Simulation summary

* AlBAs2 in P-6m2: PBE+D3 ΔH_f 0.65 eV per atom
* tetragonal TaHfSr2O6 in I4/m, tetragonal: r2SCAN (remark: doubtful: it includes the strain energy of another functional's geometry) ΔH_f -3.36 eV per atom
* BaMgTi2O6 in R3m: SevenNet-l3i5+D3(BJ) (machine-learned potential) ΔH_f -2.92 eV per atom
* Ru2CoAl3 in Pmmm: rev-vdW-DF2 (remark: doubtful: it includes the strain energy of another functional's geometry) ΔH_f -0.63 eV per atom
* monoclinic Zn8NiCoO10 in Cm, monoclinic: PBE+U ΔH_f -1.65 eV per atom
* tetragonal Sr2PVO6 in I4/mmm, tetragonal: PBE+U ΔH_f -2.85 eV per atom
* MgHgSeTe in R3m: PET-OMat-S (machine-learned potential) ΔH_f -0.62 eV per atom
* Pb2HfTiO6 in P4mm: PBEsol ΔH_f -2.52 eV per atom
* TaAl in P-6m2: PET-OMAD-S (machine-learned potential) ΔH_f -0.18 eV per atom [experiment: TaAl (phase not stated): formation enthalpy = -19.2 kcal/mol (298 K)]
* rhombohedral RuTi in R-3m, rhombohedral: PW91 ΔH_f -0.35 eV per atom [experiment: RuTi (Pm-3m): formation enthalpy = -154 kJ/mol (calorimetry)]
* rhombohedral Bi2LiNaO6 in R3, rhombohedral: PBEsol ΔH_f -1.21 eV per atom
* monoclinic TiSiO4 in P2, monoclinic: PBEsol ΔH_f -2.95 eV per atom
* rhombohedral ordered InP0.5As0.5 in R3m, rhombohedral: PBE ΔH_f -0.23 eV per atom
* hexagonal Rh3Ru in P63/mmc, hexagonal: SevenNet-0 (machine-learned potential) ΔH_f 0.03 eV per atom
* orthorhombic Mn2DyGe in Pnma, orthorhombic: PBE ΔH_f -0.18 eV per atom
* monoclinic As2P5Cl3 in Cm, monoclinic: PET-OMat-S (machine-learned potential) (remark: doubtful: it includes the strain energy of another functional's geometry) ΔH_f -0.14 eV per atom